First-principles data

[DFT (PBEsol)] Pt2Hf3Mg in Pmc2_1: volume per atom = 19 Å³/atom
[r2SCAN+rVV10] Al2Ru3Ti in Cmmm: volume per atom = 14 Å³/atom
[r2SCAN meta-GGA] ReBa3O6 in I4/m: volume per atom = 17 Å³/atom
[r2SCAN meta-GGA] In3MgSr4 in R-3m: volume per atom = 34 Å³/atom
[CHGNet 0.3.0 (machine-learned potential)] Pt3V in P6_3/mmc: volume per atom = 15 Å³/atom [experiment: Pt3V (Pm-3m): volume 14.49 Å³/atom (diffraction)]
[MACE-MPA-0 (machine-learned potential)] Ni4Pt2Mn in P-1: volume per atom = 13 Å³/atom
[DFT (PBEsol)] Al2InN3 in Pmn2_1: volume per atom = 12 Å³/atom
[HSE06 hybrid DFT] SnGeSe4 in P-42c: volume per atom = 30 Å³/atom